First-principles data

[MACE-MPA-0 (a learned potential that was trained on PBE), at its own relaxed structure and not DFT's] OsAl2 (space group I4/mmm): volume = 13.8 Å^3/atom
[revPBE+D3] CsCl-type ZrRu: volume = 16.7 Å^3/atom [measured: volume 17.21 Å³/atom (diffraction)]
[optB86b-vdW] NaSb (space group No. 14): volume = 29.5 Å^3/atom [measured: volume 29.80 Å³/atom (diffraction)]
[optB86b-vdW] chalcopyrite AgGaSe2: volume = 25.1 Å^3/atom [measured: volume 24.42 Å³/atom (diffraction)]
[r²SCAN+rVV10] CeRhAs (space group No. 62): volume = 19.9 Å^3/atom [measured: volume 19.92 Å³/atom (diffraction)]
[revPBE+D3] Ba2TiGe2O8 (space group Cmm2): volume = 16.1 Å^3/atom [measured: volume 15.61 Å³/atom (diffraction)]
[SCAN] klockmannite CuSe: volume = 19.7 Å^3/atom [measured: volume 19.31 Å³/atom (diffraction)]
[rVV10] Co2VGa (space group No. 225): volume = 12.1 Å^3/atom [measured: volume 12.08 Å³/atom (diffraction)]